Compound  Space group  Case  Method  Remark  Result  experiment
Bi1 Cr4 Li1 O8  No. 119  +1.2% uniaxial strain along [100]  DFT (PBEsol)  -  cell parameter along the c axis 8.296 Å; D$_{calc}$ 5.904 g/cm3; average nearest-neighbour interatomic distance 2.005 Å; shortest Bi–neighbor distance in the first coordination shell 2.163 Å; d$_{max}$ from Bi to its first coordination shell 2.170 Å; ⟨ε$_⊥$⟩ -0.510 %  -
O6 Ru1 Sr2 Ti1  No. 123  +1.2% biaxial strain in the (100) plane  r2SCAN meta-GGA  -  cell parameter along the c axis 7.961 Å; D$_{calc}$ 5.667 g/cm3; average nearest-neighbour interatomic distance 2.122 Å; shortest Sr–neighbor distance in the first coordination shell 2.766 Å; d$_{max}$ from Sr to its first coordination shell 2.830 Å; ε$_{zz}$ (z normal to the (100) plane) -0.642 %  -
Bi1 O6 Sc2 Ti1  No. 146  +1.6% biaxial strain in the (11-20) plane  DFT (PBEsol)  -  cell parameter along the c axis 14.56 Å; D$_{calc}$ 5.878 g/cm3; average nearest-neighbour interatomic distance 2.039 Å; shortest Bi–neighbor distance in the first coordination shell 2.278 Å; d$_{max}$ from Bi to its first coordination shell 2.318 Å; ε$_{zz}$ (z normal to the (11$\bar{2}$0) plane) -1.538 %  -
Cu1 K1 O4 Sc2  No. 12  at 2 GPa  DFT (PBEsol)  doubtful  cell parameter along the c axis 5.462 Å  -
hexagonal antiperovskite NaBa$_3$N  -  -1% biaxial strain in the (10-10) plane  DFT (PBEsol)  -  cell parameter along the c axis 6.789 Å; D$_{calc}$ 3.639 g/cm3; average nearest-neighbour interatomic distance 2.985 Å; shortest Ba–neighbor distance in the first coordination shell 2.691 Å; d$_{max}$ from Ba to its first coordination shell 2.697 Å; ε$_{zz}$ (z normal to the (10$\bar{1}$0) plane) 0.794 %  unstrained NaBa3N (P63/mmc): c = 6.982 Å
Fe2 Pd1 Pt1  No. 123  -3% biaxial strain in the (100) plane  DFT (PBEsol)  -  cell parameter along the c axis 3.583 Å; D$_{calc}$ 13.26 g/cm3; average nearest-neighbour interatomic distance 2.568 Å; shortest Pt–neighbor distance in the first coordination shell 2.568 Å; d$_{max}$ from Pt to its first coordination shell 2.689 Å; ε$_{zz}$ (z normal to the (100) plane) 3.472 %  -
ordered Mg$_{0.4}$Cd$_{0.2}$Zn$_{0.4}$O  No. 160  +1.5% biaxial strain in the (10-10) plane  DFT (PBE)  -  cell parameter along the c axis 41.94 Å; D$_{calc}$ 4.628 g/cm3; average nearest-neighbour interatomic distance 2.021 Å; shortest Cd–neighbor distance in the first coordination shell 2.184 Å; d$_{max}$ from Cd to its first coordination shell 2.254 Å; ε$_{zz}$ (z normal to the (10$\bar{1}$0) plane) -1.522 %  -
ordered Mo$_{0.5}$W$_{0.5}$N  No. 187  +0.8% biaxial strain in the (10-10) plane  DFT (PBEsol)  -  cell parameter along the c axis 11.51 Å; D$_{calc}$ 12.61 g/cm3; average nearest-neighbour interatomic distance 2.159 Å; shortest W–neighbor distance in the first coordination shell 2.143 Å; d$_{max}$ from W to its first coordination shell 2.196 Å; ε$_{zz}$ (z normal to the (10$\bar{1}$0) plane) -0.527 %  -